Simulation summary

r2SCAN gives YbCl2 (P42/mnm) a calculated electronic band gap of 1.1 eV. HSE06 gives Lu2TaO4(AsO4) (I-4m2) a calculated direct band gap of 5.91 eV. r2SCAN predicts that SrCeF6 (P21/m) (no spin) has a bulk modulus of 70 GPa. PBE+U predicts that Ba2NiSnO6 (Fm-3m) has an E_form of -2.0 eV/atom. r2SCAN gives TcMnAs (P-62m) a crystallographic density D_x of 8.53 g/cm3, a cohesive energy (E_coh) of 4.42 eV/atom and an electronic density of states at the Fermi level N(E_F) of 0.52 per eV per atom. PBE gives GaCr4Se8 (F-43m) a largest atomic magnetic moment of 2.68 Bohr magnetons, a saturation magnetic polarisation J_s of 0.45 T, a Fermi-level spin polarization magnitude of 98 % and an energy change from FM to the most stable non-FM ordering of 24 meV per magnetic atom. r2SCAN+rVV10 predicts that zinc blende cadmium selenide (F-43m) (without spin polarization) has an E_form of -0.7 eV/atom. As measured, CdSe (α, P63mc) has a formation enthalpy of -147.7 kJ/mol, or -0.7654 eV/atom (298.15 K, second-law evaluation, Knudsen effusion vapour pressure). PBE gives Na2Mn2S3 (P21/m) a crystallographic density D_x of 2.62 g/cm3, a ΔE vs. competing phases of 15 meV/atom and a cohesive energy (E_coh) of 3.61 eV/atom. r2SCAN+rVV10 predicts that TlSn2SbO8 (Immm) has a crystallographic density D_x of 7.70 g/cm3 and a cohesive energy (E_coh) of 4.49 eV/atom. HSEsol predicts that Cu6TaNbTe8 (P-4m2) has a bandgap calculated with spin–orbit coupling (SOC) of 1.50 eV, a crystallographic density D_x of 6.70 g/cm3 and a ΔE vs. competing phases of 0 meV/atom. r2SCAN predicts that ZrNi2Zn (Fm-3m) has a shear modulus G of 44 GPa and a modulus of elasticity of 120 GPa. r2SCAN+U predicts that epsilon-iron oxyhydroxide has a largest atomic magnetic moment of 3.94 Bohr magnetons and an energy change from FM to the most stable non-FM ordering of -186 meV per magnetic atom. In experiments on FeO(OH) (Pnma), the ordered moment is 3.8 μB (powder, for Fe, quoted from Bocquet and Kennedy). r2SCAN+U predicts that Bi2AlCrO6 (R3) has a net magnetization of 0.0 μB per atom. r2SCAN gives SrZnGe (P-6m2) an E_form of -0.6 eV/atom. HSE06 gives Li7N2Cl (R3m) a calculated electronic band gap of 2.7 eV. r2SCAN+rVV10 gives CuSO4·H2O (C2/c) a calculated electronic band gap of 1.1 eV. r2SCAN fit to orders, Monte Carlo predicts that calcite-type vanadium borate (R-3c) (transition: Curie) has a Curie point from a fit to magnetic orderings of 87 K. Measurements on it find a Curie temperature of 32.5 K (calcite type). r2SCAN predicts that Al2(CN2)3 (C2/m) has a crystallographic density D_x of 2.48 g/cm3, a ΔE vs. competing phases of 96 meV/atom and a cohesive energy (E_coh) of 5.84 eV/atom. PBE predicts that alpha-cristobalite SiO2 (P41212) has a crystallographic density D_x of 2.17 g/cm3, a ΔE vs. competing phases of 3 meV/atom and a cohesive energy (E_coh) of 6.38 eV/atom. As measured, it has a density of 2.26 g/cm³ (cristobalite, X-ray density, phase in fly ash sintered at 1200 C, X-ray diffraction) and a cohesive energy of 6.4 eV per atom (α-cristobalite). r2SCAN+rVV10 gives MoTcCl7 (C2/m) a crystallographic density D_x of 3.51 g/cm3, a ΔE vs. competing phases of 22 meV/atom and a cohesive energy (E_coh) of 3.54 eV/atom. r2SCAN+rVV10 predicts that RbTe6 (C2/c) has a crystallographic density D_x of 5.64 g/cm3, a ΔE vs. competing phases of 8 meV/atom, a cohesive energy (E_coh) of 2.58 eV/atom and an electronic density of states at the Fermi level N(E_F) of 0.13 per eV per atom. AFQMC on cohesion (against r2SCAN+rVV10) gives CsK2P (Fm-3m) a cohesive energy correction ΔE_coh from AFQMC of -0.13 eV/atom. r2SCAN gives Y3Pt5Al6 (Immm) a crystallographic density D_x of 9.04 g/cm3, a ΔE vs. competing phases of 106 meV/atom, a cohesive energy (E_coh) of 5.53 eV/atom and an electronic density of states at the Fermi level N(E_F) of 0.40 per eV per atom. an optimally tuned hybrid with spin-orbit coupling gives K5Th2F13 (Amm2) a calculated electronic band gap of 11.2 eV. r2SCAN+U gives CaCoTc2O6 (Pc) a calculated direct band gap of 1.34 eV. r2SCAN+rVV10 gives Cs3GaF6 (C2/m) a net magnetization of 0.0 μB per atom. r2SCAN predicts that K3OCl (R-3c) has an E_form of -1.6 eV/atom. PBE predicts that ε-Fe3Ge has a net magnetization of 1.6 μB per atom. When it is measured, the saturation moment per atom is 1.65 μB (Ni3Sn type (D019), extrapolated to 0 K). r2SCAN predicts that lithium tetrahydroberyllate (P21/c) has a crystallographic density D_x of 0.76 g/cm3, a ΔE vs. competing phases of -26 meV/atom and a cohesive energy (E_coh) of 2.69 eV/atom. HSE06+D3 predicts that Rb3Mn2OsH9 (R-3m) has a net magnetization of 0.0 μB per atom. r2SCAN predicts that dehydrated dioptase (copper metasilicate) has a crystallographic density D_x of 2.98 g/cm3, a ΔE vs. competing phases of 50 meV/atom and a cohesive energy (E_coh) of 5.49 eV/atom. r2SCAN+rVV10 predicts that LiEuSb (Pnma) has a calculated electronic band gap of 0.0 eV.